Simulation summary

crystal  symmetry  system  method  remark  result  experiment
Hf3Zr2C3N2  Cm  B substituting for C (site 3 of 3), 1 in 9  r2SCAN+rVV10+SOC  -  near-Fermi-level density of states (DOS, window half-width ≈ 0.4 eV) 0.200 states/eV per atom  -
(110)-oriented tetragonal SrMg2Y surface  P4/mmm  8.4 Å film  LDA  doubtful: it includes the strain energy of another functional's geometry  γ_surf 0.76 J/m^2  -
monoclinic Mg5In  C2  Au replacing Mg (site 5 of 5), 1 in 50  r²SCAN  -  a-axis length 3.211 Å; b 16.45 Å; c-axis lattice parameter 5.087 Å; avg. dopant–NN distance (12 neighbors) 3.106 Å; relative change in volume per atom -0.830 %  -
monoclinic InGaSe3  P21/m  Mg replacing In, 1 in 8  SevenNet-0 (machine-learned potential)  doubtful: it includes the strain energy of another functional's geometry  energy of substitution -0.92 eV  -
B2 CoAl  Pm-3m  -  MS1  -  volume 11.3 Å³ per atom  -
NbS  P3m1  Zr substituting for Nb, 1 in 18  r2SCAN+D3(BJ)  -  near-Fermi-level density of states (DOS, window half-width ≈ 0.4 eV) 0.559 states/eV per atom  -
Sr2Pd4Sn3As  P-4m2  neutral Sn-on-Pd antisite (site 2 of 3), 30-atom cell, from the pure elements  MACE-MPA-0 (machine-learned potential)  -  E_form 0.94 eV  -
Ni2Mo3O8  P63mc  Sb substituting for Mo, 1 in 6  HSE06  -  calculated largest spacing between adjacent energy levels near the Fermi level 1.497 eV; calculated occupied-unoccupied gap 1.497 eV; cell spin magnetic moment 7 Bohr magnetons; maximum local spin moment 1.745 Bohr magnetons  undoped Ni2Mo3O8 (polar hexagonal A2Mo3O8 (kamiokite type), P63mc): band gap = 1.7 eV (single crystal, optical transmittance)
tetragonal Ta4AlGe  I422  neutral Ta on the Ge site, 24-atom cell  r²SCAN  -  mean outward NN displacement Δr around the defect 0.041 Å; greatest distance moved by any host atom 0.054 Å  -
Be12Fe  I4/mmm  neutral Fe vacancy, 52-atom cell, Be-rich  GGA-PBEsol  -  E_form 2.53 eV  -
(001)-oriented orthorhombic TaPt2 surface  Pnma  12.8 Å film  r²SCAN  -  γ_surf 2.19 J/m^2  -
(101)-oriented tetragonal Ta4Mo surface  I4/mmm  9.5 Å film  r²SCAN  -  average nearest-neighbor distance 2.721 Å; height difference between the highest and lowest nuclei in the film 8.497 Å; closest atom–atom distance 2.589 Å  -